formula & symmetry & system & functional & remark & result & measured \\
\hline
tetragonal Hf$_3$Te$_2$ & I4/mmm & two-dimensional structure, 1L & r2SCAN+D3(BJ) & - & cleaving energy 0.55 J m-2 & - \\
orthorhombic Br$_{10}$RbS$_2$Ta$_2$Tl$_3$ & Pmm2 & - & GGA-PBEsol & - & E$_f$ -1.09 eV/atom & - \\
hexagonal Ni$_2$RhSc$_3$Sn$_3$ & P$\bar{6}$2m & (10$\bar{1}$0) facet, 6.3 Å thick film & PBEsol+DMFT & - & largest long-lived d-shell local moment in the paramagnetic state 0.036 μB; highest instantaneous on-site magnetic moment of the d electrons 1.164 μB; quasiparticle mass enhancement factor m*/m$_b$ 1.065 & - \\
monoclinic B$_2$Ba$_2$ClO$_6$Y & P2$_1$/m & substitutional strontium on the yttrium site, on 1 of 4 sublattice sites & HSE06 & - & computed widest band gap in the vicinity of the Fermi level 5.311 eV; computed E$_{LUMO}$ − E$_{HOMO}$ 0.230 eV; net magnetic moment of the simulation cell (spin only) 1 μB; maximum atom-resolved spin moment 0.105 μB & - \\
orthorhombic Ba$_2$O$_5$W & Pnma & substitutional lead on the tungsten site, on 1 of 4 sublattice sites & revM06 & - & computed widest band gap in the vicinity of the Fermi level 5.198 eV; computed E$_{LUMO}$ − E$_{HOMO}$ 5.198 eV & undoped Ba2O5W (Pnma): band gap = 3.9 eV (powder, UV-vis diffuse reflectance) \\
RhSb3S8 & R-3m & sheet, 1 layer & HSE06+D3(BJ) & - & computed VBM–CBM gap 0.00 eV & - \\
Y3Rh2PdIn3 & P-62m & (10-10) surface, 12.9 Å film & SCAN+rVV10 & - & vacuum work function 3.48 eV & - \\
W2Mo3S2Se8 & - & Al substituting for Mo (site 3 of 3) in a sheet, 1 in 6 & SCAN+rVV10 & doubtful & net magnetic moment of the simulation cell (spin only) 1 μB & - \\
tetragonal CaCoP$_2$Rh & I$\bar{4}$m2 & (100) facet, 3.9 Å thick film & GGA-PBEsol & - & average nearest-neighbor distance 2.334 angstrom; z$_{max}$ − z$_{min}$ of the slab's atomic positions 2.319 angstrom; minimum atomic pair distance r$_{min}$ 2.171 angstrom & - \\
tetragonal Ga$_2$HgPo$_4$ & I$\bar{4}$2m & (101) facet, 5.5 Å thick film & HSE06 & - & computed lowest direct bandgap 1.685 eV & - \\
BaCaPb & P4/nmm & (001) surface, 8.4 Å film & r²SCAN & - & average nearest-neighbor distance 3.485 angstrom; z$_{max}$ − z$_{min}$ of the slab's atomic positions 5.827 angstrom; minimum atomic pair distance r$_{min}$ 3.285 angstrom & - \\
tetragonal CuGe$_2$LaNi & I$\bar{4}$m2 & (100) facet, 8.3 Å thick film & GGA-PBEsol & - & computed VBM–CBM gap 0.00 eV & - \\
cubic AgAlLaY & F$\bar{4}$3m & (110) facet, 7.8 Å thick film & MS-PBEl & doubtful: it includes the strain energy of another functional's geometry & specific surface energy 0.88 J m-2 & - \\
GeMnZr & - & (001)-oriented film, ca. 14 Å thick, in the ordered crystal's own setting, outermost Zr sites occupied by Ti & GGA-PBEsol & - & average DOS within approximately ±0.2 eV of the Fermi level 0.603 states/eV per atom & - \\
stannite-type Cu$_2$GeS$_4$Zn & - & substitutional lead on the zinc site, on 1 of 4 sublattice sites & r²SCAN & - & ΔE$_{sub}$ 1.97 eV & - \\
monoclinic Hf$_5$Se$_4$Te$_4$ & C2/m & - & r²SCAN & - & V/N 25.7 Å3/atom & - \\